Simulation summary

According to PBE, titania-II (#60) (-2% uniaxial strain along [010]) has a direction-averaged hole mass m$_{h}$ (harmonic mean) of 1.901 mₑ, an E$_{strain}$ of 2.829 meV atom⁻¹ and a uniaxial stress (tension positive) of -4.102 GPa. Experiment gives unstrained TiO2 (anatase, I41/amd) a hole mass of 0.8 m_e.

At the HSE06 level, O$_{6}$PbSrTiZr (#25) (+3% uniaxial strain along [001]) shows a calculated minimum vertical band gap of 4.359 eV.

At the WC level, intermetallic CaGa$_{2}$ (#166) shows a density of states within about 0.2 eV of the Fermi energy of 0.500 states/eV per atom and a Fermi-surface average of v$_{F}$ of 6.767 10⁵ m/s.

At the PET-OMAD-S (machine-learned potential) level, cubic potassium antimonide (at 3 GPa) (remark: without LO-TO splitting) shows a highest-frequency Γ mode without LO–TO splitting of 140 cm^-1.

At the LDA level, rock-salt InN (Fm-3m) (+0.75% biaxial strain in the (001) plane) shows a mean atomic volume of 13 Å³/atom. As measured, unstrained InN (P63mc) has a volume of 15.39 Å³/atom (diffraction).

At the PBE+D3(BJ) level, Cd2ZnBr6 (P-3m1) shows a mean atomic volume of 28 Å³/atom.

At the TASK level, nickel phosphorus triselenide (#146) (+0.75% biaxial strain in the (0001) plane) shows a maximum local spin moment of 1.397 Bohr magnetons.

At the SevenNet-l3i5 (machine-learned potential) level, AlBN$_{2}$ (#160) shows a shear modulus (VRH average) of 99.01 GPa, a Young's modulus (Voigt–Reuss–Hill average) of 262.6 GPa, an elastic stiffness constant C$_{11}$ of 362.4 GPa, an elastic stiffness constant C$_{12}$ of 229.4 GPa, an elastic stiffness constant C$_{13}$ of 116.8 GPa and an elastic stiffness constant C$_{33}$ of 636.4 GPa.

According to PBE+D3(BJ), Mo2S2SeTe (P3m1) (+1% uniaxial strain along [11-20]) has an average lateral strain of -0.182 %.

At the PBEsol level, trigonal ordered HgZnPBr₀.₅Cl₀.₅ (P3m1, trigonal) shows a unit cell dimension a of 4.012 Å, a c-axis lattice parameter of 14.01 Å, a calculated density of 6.029 g/cm^3 and a ⟨d$_{NN}$⟩ of 2.445 Å.

At the PET-OMat-S (machine-learned potential) level, SrVSb$_{2}$ (strontium vanadium antimonide) (#139) (remark: not the ground state; without LO-TO splitting) shows a highest-frequency Γ mode without LO–TO splitting of 235 cm^-1.

According to PBEsol+D3, an isolated sheet of ordered AsBrCl$_{0.5}$I$_{1.5}$ has a formation enthalpy of -0.7 eV atom⁻¹.

According to CHGNet 0.3.0 (machine-learned potential), zinc-blende AlAs (F-43m) (+1% biaxial strain in the (001) plane) (remark: without LO-TO splitting) has a highest-frequency Γ mode without LO–TO splitting of 202 cm^-1. Measurements on unstrained AlAs (zinc blende, F-43m) find a highest zone-centre phonon of 363 cm⁻¹ (Raman).

According to PBEsol, Ru$_{2}$ZrN$_{3}$ (ruthenium zirconium nitride) (#139) has a calculated density of 9.001 g/cm^3, a ⟨d$_{NN}$⟩ of 2.086 Å, a unit cell dimension a of 3.052 Å and an average distance from the Ru site to its 6 nearest neighbors of 2.152 Å.

According to r2SCAN+rVV10, Cs4SnPBr3 (P-6m2) has a calculated band gap of 0.0 eV.

At the PBE level, Cu2HgSiSe4 (I-4) (-0.8% biaxial strain in the (001) plane) (remark: doubtful) shows a strain perpendicular to the (001) plane of 1.077 %.

According to PBE, CdZn3S2Se2 (P3m1) (at 4 GPa) has a mean atomic volume of 22 Å³/atom.

According to PBEsol, In3AlGaAs5 (Cm) (-0.5% uniaxial strain along [010]) has a unit cell dimension a of 21.71 Å, a lattice parameter b of 4.161 Å, a c-axis lattice parameter of 5.934 Å, a calculated density of 5.253 g/cm^3, a ⟨d$_{NN}$⟩ of 2.507 Å and a d$_{min}$(Al–first shell) of 2.453 Å.

According to HSE06, an isolated sheet of PtS$_{2}$Te$_{2}$Zr (remark: doubtful: the step to a band edge, which was taken from another method's bands, may not hold here) has an electron affinity χ of 4.4 eV.

At the SevenNet-l3i5 (machine-learned potential) level, intermetallic AuAg$_{2}$NiIn (#160) (remark: without LO-TO splitting) shows a highest-frequency Γ mode without LO–TO splitting of 212 cm^-1.

At the PBEsol level, Cr$_{2}$MoO$_{9}$ (chromium molybdenum oxide) (#164) shows a mean atomic volume of 12 Å³/atom.

At the AM05 level, MgFeAu (Amm2) (at 5 GPa) shows a calculated band gap of 0.0 eV.

At the PBEsol level, Al$_{2}$GaP$_{3}$ (aluminum gallium phosphide) (#44) shows a mean atomic volume of 20 Å³/atom.

At the MACE-MPA-0+D3(BJ) (machine-learned potential) level, CdHgBe$_{3}$Se$_{5}$ (cadmium mercury beryllium selenide) (#44) (+2.4% uniaxial strain along [100]) shows an E$_{strain}$ of 2.827 meV atom⁻¹ and a uniaxial stress (tension positive) of 1.778 GPa.

According to PBEsol, CNTaTi (#123) has an elastic Debye temperature θ$_{D}$ of 691.9 K.

According to r2SCAN, C$_{2}$CaK$_{2}$O$_{6}$ (#166) (+3% biaxial strain in the (0001) plane, other dimensions held) has a CBM effective mass of 0.70 mₑ.

At the PBEsol level, InGaAlSb$_{3}$ (indium gallium aluminum antimonide) (#156) shows a bulk modulus of 43 GPa.

According to MACE-MPA-0 (machine-learned potential), ordered Mg$_{0.875}$Zn$_{0.125}$Se (#65) has a mean atomic volume of 21 Å³/atom.

At the r2SCAN level, Hg$_{2}$Ge (mercury germanide) (#141) (remark: doubtful: it includes the strain energy of another functional's geometry) shows a formation enthalpy of 0.5 eV atom⁻¹.

At the MACE-MPA-0+D3(BJ) (machine-learned potential) level, ordered In$_{0.5}$Ga$_{0.5}$P$_{0.5}$Sb$_{0.5}$ (#156) (-2.4% biaxial strain in the (0001) plane) shows a mean atomic volume of 26 Å³/atom.

At the r2SCAN level, natrite (soda ash) shows a CBM effective mass of 0.61 mₑ.

According to HSE06, rocksalt lutetium mononitride has a calculated minimum vertical band gap of 1.623 eV. Experiment gives LuN (Fm-3m) a smallest direct gap of 1.6 eV (optical interband edge).